DFT results

crystal; space group; case; theory; remark; formation energy [eV per atom]; experimental value
CdGaAsS; R3m; -; PBEsol+D3(BJ); doubtful: it includes the strain energy of another functional's geometry; -0.45; -
SrMgO2; P3121; -; DFT-HSE06; -; -2.67; -
Sc4SbBi3; P2/c; -; PET-OMAD-S (machine-learned potential); -; -0.81; -
Hf4GeC2Bi; P-6m2; -; DFT-PBEsol; -; -0.77; -
AgBiSb2Te4; I4/mmm; -; DFT-r2SCAN; -; -0.04; -
Ti2W2C3; C2/m; -; DFT-PBEsol; -; -0.61; -
MgCdZnTe3; Imm2; -; DFT-PBEsol; -; -0.52; -
TiV2WN2; Imm2; -; MACE-MPA-0 (machine-learned potential); -; -0.80; -
Zr3TaSe8; C2/m; sheet, 1 layer; optB88-vdW; doubtful: it includes the strain energy of another functional's geometry; -1.15; -
Co4AgSe8; F-43m; -; DFT-HSE06; doubtful: it includes the strain energy of another functional's geometry; -0.27; -
FeCo2Ni; P3m1; -; DFT-PBEsol; doubtful; 0.02; -
fischesserite Ag3AuSe2; -; -; optB86b-vdW; doubtful: it includes the strain energy of another functional's geometry; -0.05; formation enthalpy -77.17 kJ/mol (powder, 298.15 K, EMF of solid-state galvanic cells)
Sr4Mg2BiP3; Cm; -; PET-OMat-S (machine-learned potential); -; -0.95; -
Nb3MoRu; Cmcm; -; DFT-r2SCAN; -; -0.26; -
Y4InSe3; I4/mmm; -; PET-OMat-S (machine-learned potential); -; -1.45; -
FeAs4; C2/m; -; DFT (LDA); doubtful: it includes the strain energy of another functional's geometry; -0.18; -